Computed values

compound & symmetry & system & method & remark & net moment [μB per atom] & observed \\
\hline
Ni2Co3Fe3 & P4mm, #99 & same cell size and shape as Fe3Co3Pt2 & DFT-PBEsol & - & 1.8 & - \\
fluorite-type neptunium dihydride & - & (001) in-plane biaxial strain of +1.6% & rVV10 & not the ground state & 1.3 & - \\
ScTiMn2 & P4/mmm & - & DFT (r2SCAN) & doubtful & 1.2 & - \\
Co3Mn & P6_3/mmc, #194 & - & AM05 & - & 0.4 & Co0.75Mn0.25 (alloy, Fm-3m): saturation moment per atom = 0.5 μB (magnetisation) \\
MoMn2N & R3m, #160 & - & hybrid DFT (HSE06) & - & 1.3 & - \\
β-oxygen & R-3m, #166 & (0001) in-plane biaxial strain of +1% & DFT (LDA) & - & 1.0 & - \\
Zn4IrMn & Immm, #71 & - & HSE12 & not the ground state & 0.7 & - \\
half-Heusler NiErSb & F-43m, #216 & (110) in-plane biaxial strain of +2% & hybrid DFT (HSE06) & - & 1.0 & - \\
InPdMn2 & F-43m, #216 & - & MS-PBEl & - & 0.1 & saturation moment per atom = 0.115 μB (polycrystal, 2 K, SQUID magnetometry) \\
A-gadolinia & - & +1.8% shear deformation between [11-20] and [1-100] & HLE17 & - & 2.8 & - \\
PbFCl-type NdSF & - & - & LDA (VWN) & - & 1.0 & - \\
SnAu2Mn & Fm-3m, #225 & - & MS2 & - & 1.1 & - \\
CoUP2 & P4/nmm, #129 & - & hybrid DFT (HSE06) & - & 0.7 & - \\
AlB2-type manganese diboride & - & - & DFT (r2SCAN) & not the ground state & 1.0 & saturation moment per atom = 0.0633 μB (AlB2 type) \\
Pd3Ir2Fe2 & R3m, #160 & same cell size and shape as Fe2Co2Pd3 & hybrid DFT (HSE06) & - & 1.2 & - \\
IrPrSi & P4/nmm, #129 & - & hybrid DFT (HSE06) & - & 0.7 & - \\
C10H10FeN4O10 & P-1, #2 & at 4.5 gigapascals & hybrid DFT (HSE06) & - & 0.1 & - \\
Ru2FeAl & Fm-3m & +1.6% biaxial strain in the (110) plane & DFT-PBEsol & not the ground state & 0.8 & - \\
Zn3FeRbF9 & P-6c2, #188 & - & PBE+U & - & 0.3 & - \\
Fe3Pt2Pd3 & R-3m, #166 & - & DFT (LDA) & not the ground state & 1.3 & - \\
Pd5Fe3 & P4/mmm, #123 & -0.8% [100] uniaxial strain & DFT (r2SCAN) & - & 1.4 & - \\
Ni7Nb & Fm-3m, #225 & - & DFT-PBEsol & doubtful & 0.1 & - \\
GaMnGe & P4/nmm, #129 & (001) in-plane biaxial strain of +1% & DFT-PBEsol & - & 0.6 & unstrained GaMnGe (P4/nmm): saturation moment per atom = 0.5533 μB (4.2 K, saturation magnetization) \\
IrFe5 & Cmmm, #65 & at 2.5 gigapascals & r2SCAN-L & - & 2.3 & - \\
CuB2SiO6 & R-3 & - & AM05+SOC & - & 0.1 & - \\
CuCrTe2 & R-3m & at 2 GPa & TM & - & 0.7 & - \\
nickel(II) tungstate & P2/c, #13 & - & DFT-PBEsol & not the ground state & 0.3 & - \\
CoRbO6Br & P312, #149 & same cell size and shape as RbCoO6I & DFT-PBEsol & - & 0.1 & - \\
CrPt2Cd & P4/mmm & - & hybrid DFT (HSE06) & - & 0.0 & - \\
bcc iron & Im-3m, #229 & -2.4% [111] uniaxial strain & TPSS & - & 2.2 & unstrained Fe (Im-3m): saturation moment per atom = 2.22 μB (ground state) \\
Cu4Co3Fe3 & P3m1, #156 & - & HSE12s & - & 1.5 & - \\
Zr4FeN2 & Cmcm & spins alternating (001) planes & DFT (r2SCAN) & - & 0.0 & - \\